When trigonal MgPb2Zn5Te8 in P3m1, trigonal is calculated with DFT (PBE), the hole effective mass (harmonic mean over directions) is 0.480 m0.
We ran MACE-MPA-0 (machine-learned potential) on rhombohedral Y3GaN4 in R-3m, rhombohedral and found that its lowest optical-branch frequency at the BZ center (negative for an imaginary mode) is 63.38 cm⁻¹.
When HfNb2Mo3N6 in P3m1 (-1.5% uniaxial strain along [1-100]) is calculated with DFT (r2SCAN), the atomic volume is 10.5 A^3/atom.
We ran DFT-LDA on C14 YOs2 in P6_3/mmc, hexagonal (under biaxial strain of -1.5% in the (0001) plane) and found that its atomic volume is 17.1 A^3/atom.
When sellaite (magnesium difluoride) is calculated with DFT (PBEsol), the atomic volume is 11.0 A^3/atom. In the lab, it shows a volume of 10.88 Å³/atom (diffraction).
We ran DFT (r2SCAN) on α-trizinc divanadate and found that its computed energy gap is 3.02 eV. Measurements on Zn3V2O8 (Cmce) find a band gap of 2.96 eV (powder, UV-vis absorption edge with integrating sphere).
We ran PET-OMat-S+D3(BJ) (machine-learned potential) on orthorhombic Cs2MnS2 in Ibam, orthorhombic and found that its atomic volume is 32.3 A^3/atom. In the lab, it shows a volume of 33.54 Å³/atom (diffraction).
We ran DFT-LDA on monoclinic In4NPAs2 in Cm, monoclinic (remark: doubtful) and found that its ΘD (elastic) is 253.7 K.